First-principles data

According to PET-MAD-S 1.6 (machine-learned potential), HfZrC2 in P4/mmm (remark: without LO-TO splitting) has a highest Γ-point phonon frequency of 530 cm-1. At the PET-MAD-S 1.6 (machine-learned potential) level, TiSiO₄ in Cmmm (remark: without LO-TO splitting) shows a highest Γ-point phonon frequency of 867 cm-1. At the r²SCAN level, an isolated sheet of WPCl shows a calculated bandgap of 1.04 eV. According to PBE+D3(BJ), BiSbTe₃ in R3m has an average volume per atom of 32.5 Å3/atom. At the GGA-PBE level, SbNbC₂ in P6₃mc (remark: doubtful) shows a lattice parameter c of 16.03 Å. According to GGA-PBE, LaCr₄Al₈ in I4/mmm has a net magnetic moment μ of 0.00 μB/atom. At the GGA-PBE level, Pb₂ZrTiO₆ in P4/mmm (remark: without LO-TO splitting) shows a highest Γ-point phonon frequency of 708 cm-1. At the rVV10 level, HfVN2 in P-6m2 (remark: doubtful) shows an average electron speed at the Fermi level of 3.116 10⁵ m/s. At the GGA-PBEsol level, Sr₂CoVO₆ in P4/mmm shows an average volume per atom of 10.9 Å3/atom. According to SevenNet-0 (machine-learned potential), α-CaAlF₅ in C2/c (shear strain of +1.5% between the [001] and [010] directions) has a strain-induced change in total energy of 0.492 meV atom⁻¹ and a shearing stress (τ) of 0.769 GPa. At the r²SCAN level, YbC6 in P63/mmc (-0.75% biaxial strain in the (0001) plane) shows a density of states within about 0.4 eV of the Fermi energy of 0.304 states/eV per atom, a strain-induced change in total energy of 3.016 meV atom⁻¹ and a direction-averaged in-plane stress σip (positive for tension) of -6.237 GPa. According to rigid-ion Morse (force field), θ-Al₂O₃ in C2/m (remark: without LO-TO splitting) has a highest Γ-point phonon frequency of 933 cm-1. In the lab, Al2O3 (corundum, R-3c) shows a highest zone-centre phonon of 751 cm⁻¹ (ceramic, Raman backscattering).